Simulation summary

Compound & Space group & Case & Theory & Remark & Result & measured \\
\hline
orthorhombic sodium metasilicate & Cmc2_1 & - & HSEsol & - & computed direct gap E_g^dir 6.03 eV & - \\
cubic osmium ditelluride & Pa-3 & - & r2SCANh & - & E_f -0.20 eV per atom & - \\
orthorhombic CsO6ScSe2 & Pnma & - & BEEF-vdW & - & lattice constant a 18.035 Å; lattice parameter b 5.713 Å; c-axis lattice parameter 7.220 Å & a = 17.48, b = 5.604, c = 6.992 Å (298 K, diffraction, on the paper's own axes) \\
211 MAX phase vanadium aluminum carbide & - & - & DFT-LDA & - & isotropic shear modulus 147 GPa; E_iso 352 GPa; isotropic Poisson's ratio 0.197; elastic stiffness constant C11 377 GPa; elastic stiffness constant C12 83.3 GPa; elastic stiffness constant C13 117 GPa & shear modulus 116 GPa (polycrystal, ultrasonic speeds of sound), Young's modulus 283 GPa (211 MAX phase), Poisson's ratio 0.2 (211 MAX phase) \\
hexagonal Co3Nb & P6_3mc & on the r2SCAN structure & RPA & from ferromagnetic hcp Co & E_f -0.07 eV per atom & Co3Nb (phase not stated): formation enthalpy -14.1 kcal/mol, or -0.153 eV/atom (298 K) \\
delafossite copper gallium oxide & R-3m & - & B3LYP & - & E_f -1.50 eV per atom & - \\
pyrochlore ytterbium titanate & - & - & r2SCAN+rVV10 & - & computed direct gap E_g^dir 0.70 eV & - \\
gamma-CuI & F-43m & - & PBE0 & - & long-wavelength transverse optical (TO) phonon frequency 123 1/cm & zone-centre TO phonon 124 cm⁻¹ (zincblende) \\
gupeiite (triiron silicide) & - & - & DFT-LDA & - & elastic stiffness constant C33 356 GPa; elastic stiffness constant C44 175 GPa; elastic stiffness constant C66 175 GPa & C44 135 GPa (single crystal, 293 K, ultrasonic) \\
K2NiF4-type distrontium ruthenate & - & - & revPBE & - & computed energy gap 0.00 eV & - \\
cubic triiron aluminide & Fm-3m & - & revPBE & - & E_f -0.18 eV per atom & formation enthalpy -78 kJ/mol (assessed experimental data) \\
defect chalcopyrite cadmium thiogallate & I-4 & on the r2SCAN structure & LAK & - & computed energy gap 3.11 eV & band gap 3.44 eV (298 K, direct; nature of gap disputed, absorption) \\
orthorhombic N8Si5Sr2 & Pmn2_1 & - & HSE06 hybrid DFT & - & lattice constant a 5.701 Å; lattice parameter b 6.829 Å; c-axis lattice parameter 9.326 Å & - \\
hexagonal rhenium diboride & - & - & B3LYP & - & isotropic shear modulus 276 GPa; E_iso 652 GPa; isotropic Poisson's ratio 0.181; elastic stiffness constant C11 653 GPa; elastic stiffness constant C12 154 GPa; elastic stiffness constant C13 117 GPa & shear modulus 273 GPa (hexagonal ReB2 type, 295 K, resonant ultrasound spectroscopy), Young's modulus 661 GPa (hexagonal ReB2 type, 295 K, resonant ultrasound spectroscopy), Poisson's ratio 0.21 (hexagonal ReB2 type, 295 K, resonant ultrasound spectroscopy), C11 674 GPa (hexagonal ReB2 type, 295 K, resonant ultrasound spectroscopy), C12 192 GPa (hexagonal ReB2 type, 295 K, resonant ultrasound spectroscopy), C13 185 GPa (295 K, resonant ultrasound spectroscopy) \\
OsGe2 & C2/m & - & HSEsol & - & average volume per atom 15.2 Å3/atom & - \\
rhombohedral tetracesium lead hexabromide & - & - & revTPSS & - & E_f -1.66 eV per atom & - \\
lithium strontium aluminum fluoride (LiSAF) & - & - & B3LYP & - & average volume per atom 13.1 Å3/atom & - \\
zinc-blende boron arsenide & - & - & HSE06+D3 & - & clamped-ion dielectric permittivity ε(∞) 8.82 & - \\
brannerite-type magnesium metavanadate & C2/m & - & GGA-PBE & it relaxed far from the starting structure & lattice constant a 10.106 Å; lattice parameter b 3.474 Å; c-axis lattice parameter 7.092 Å; interaxial angle β 96.61 degrees & a = 9.296, b = 3.5, c = 6.741 Å (monoclinic brannerite-type, powder XRD, on the paper's own axes) \\
Pb4(BO3)2(SO4) & P21/c & - & revPBE+D3 & D3 may have made this false & lattice constant a 7.027 Å; lattice parameter b 16.143 Å; c-axis lattice parameter 9.856 Å; interaxial angle β 110.37 degrees & - \\
beta-MnS & F-43m & - & GGA-PBEsol & - & average volume per atom 19.2 Å3/atom & volume 21.95 Å³/atom (diffraction) \\
monoclinic BiO12Pb3V3 & Cc & - & revTPSS & - & average volume per atom 16.6 Å3/atom & - \\
CABB double perovskite & - & - & HSE06+D3 & - & computed energy gap 2.08 eV & band gap 1.95 eV (double perovskite, diffuse reflectance) \\
monoclinic B11Li6O22Rb5 & C2 & - & DFT-LDA & - & computed energy gap 4.47 eV & - \\